DFT results

Experiment gives C (Fd-3m) at ambient pressure a volume of 5.67 Å³/atom (313 K, diffraction). We ran rev-vdW-DF2 on C (carbon) (R-3m) (at 4 GPa) and found that its V/N is 8.3 A^3/atom.

We ran HSE06@PBE on antifluorite potassium telluride (under uniaxial strain of -1% in the [001] direction) and found that its calculated bandgap is 2.85 eV.